{"compound": "Fe13Mn3", "space_group": "P4/mmm", "method": "PET-OMat-S (machine-learned potential)", "remark": "without LO-TO splitting", "ω_max(Γ) [cm^-1]": 319}
{"compound": "AlIn3SbN3", "space_group": "R3m", "method": "MACE-MPA-0 (machine-learned potential)", "remark": "without LO-TO splitting", "ω_max(Γ) [cm^-1]": 538}
{"compound": "NiCu2", "space_group": "I4/mmm", "system": "+1.6% biaxial strain in the (001) plane", "method": "DFT-PBE", "remark": "without LO-TO splitting", "ω_max(Γ) [cm^-1]": 240}
{"compound": "hexagonal-diamond Ge", "space_group": "P63/mmc", "system": "-1% uniaxial strain along [11-20]", "method": "DFT (LDA)", "remark": "without LO-TO splitting", "ω_max(Γ) [cm^-1]": 298, "experiment": "unstrained Ge (4-layer polytype, P63/mmc): highest zone-centre phonon 299 cm⁻¹ (powder, Raman)"}